Simulation summary

We ran HSE06 on rhombohedral AgCu (R-3m) and found that its calculated band gap is 0.0 eV.
We ran GLLB-SC on rhombohedral CaZrN<sub>2</sub> (R-3m) ((0001) in-plane biaxial strain of -0.5%) and found that its calculated band gap is 1.9 eV.
We ran HSEsol+SOC on tetragonal Ti<sub>3</sub>Mo<sub>5</sub> (P4mm) and found that its calculated band gap is 0.0 eV.
We ran PBEsol on hexagonal SrPd<sub>2</sub>In (P6<sub>3</sub>/mmc) (uniaxial strain ∥ [11-20]: -1%) and found that its calculated band gap is 0.0 eV.
We ran r²SCAN+D3(BJ)-ATM on rhombohedral CdSiS<sub>3</sub> (R-3) and found that its calculated band gap is 1.7 eV.
When Fr2CuAgO4 (Amm2) is calculated with M06-SX, the calculated band gap is 3.4 eV.
When tetragonal Al<sub>4</sub>NP<sub>2</sub>As (P-4m2) is calculated with GW (G0W0@r²SCAN), the calculated band gap is 1.9 eV.
When tetragonal ordered CdS<sub>0.5</sub>Te<sub>0.25</sub>Se<sub>0.25</sub> (I-4m2) is calculated with sX-LDA, the calculated band gap is 0.0 eV.
When alpha-vanadium pentoxide (Pmmn) ((001) in-plane biaxial strain of +0.5%) is calculated with r²SCAN, the calculated band gap is 2.1 eV. In the lab, unstrained V2O5 (orthorhombic layered (Pmmn)) shows an optical gap of 2.38 eV (optical reflectance).
We ran HSE06 on orthorhombic ordered Mg<sub>0.5</sub>Cd<sub>0.5</sub>Se<sub>0.75</sub>S<sub>0.25</sub> (Pmm2) and found that its calculated band gap is 1.3 eV.
We ran LDA on SnCuLa₃Se₇ (P6₃) (under uniaxial strain of -1.5% in the [112̄0] direction) and found that its calculated band gap is 1.2 eV.
When monoclinic Ba<sub>2</sub>Au<sub>2</sub>Sn (C2/m) is calculated with HSE06, the calculated band gap is 0.0 eV.